First-principles data

formula & symmetry & case & functional & remark & result & experiment \\
\hline
sphalerite-type CdSe & - & - & PBEsol & - & ρ 5.628 g/cc; mean nearest-neighbor separation 2.637 Å; cell parameter a 6.090 Å; minimum nearest-neighbour distance for Cd 2.637 Å & density = 5.74 g/cm³ (zincblende, 300 K), a = 6.05 Å (sphalerite, 298 K) \\
NbAs & I41md & at 5 GPa & PBEsol & without LO-TO splitting & highest Γ-point phonon frequency 287 cm⁻¹ & NbAs (I41md): highest zone-centre phonon = 268 cm⁻¹ (at room temperature, by Raman spectroscopy, on a single crystal) \\
rhombohedral YOF & R-3m & - & LDA & - & electron effective mass m* 1.33 mₑ & - \\
NaCl-type YAs & - & -4.5% equibiaxial strain in (001) & PET-OMat-S (machine-learned potential) & - & V/N 23 Å^3/atom & unstrained YAs (Fm-3m): volume = 24.21 Å³/atom (diffraction) \\
orthorhombic FeSeS & Pmn2_1 & - & PET-OMAD-S (machine-learned potential) & - & transverse elastic wave velocity in the polycrystal 4.168 km/s; Debye temperature from elastic constants 562.6 K & - \\
trigonal SrZn2N2 & P-3m1 & - & PBEsol & - & lowest ω_opt(Γ) (< 0 if imaginary) 129.2 cm⁻¹; Tr(κL)/3 at 300 K 8.874 W/(m K); lattice contribution to the thermal conductivity normal to the c axis at 300 K 8.769 W/(m K); c-axis κ_lat at 300 K 9.086 W/(m K); orientation-averaged phonon thermal conductivity at 300 K for isotopically pure material 9.099 W/(m K) & - \\
beta-CdIn2Se4 & I-4 & - & PBEsol & - & V/N 28 Å^3/atom & - \\
tetragonal NbWC & P4/nmm & - & PBEsol & - & DOS within ~0.2 eV of EF 0.495 states/eV per atom; G_VRH 158.0 GPa; E_Hill 402.2 GPa; C11 473.9 GPa; C12 197.6 GPa; C13 193.3 GPa & - \\
monoclinic GaAl2AsSb2 & Cm & - & LDA & - & calculated minimum vertical band gap 0.704 eV & - \\
trigonal La3Cd2Hg & P-3m1 & - & PBEsol & - & DOS within ~0.4 eV of EF 1.082 states/eV per atom; mixing energy relative to LaCd and LaHg in the Pm-3m structure 1.506 meV atom⁻¹ & - \\
SrAlSiH & P3m1 & - & GLLB-SC & - & calculated E_gap 1.5 eV & band gap = 0.63 eV (powder, optical absorption) \\
cubic KF & Fm-3m & - & rSCAN & doubtful & hole effective mass (harmonic mean over directions) 2.833 mₑ & - \\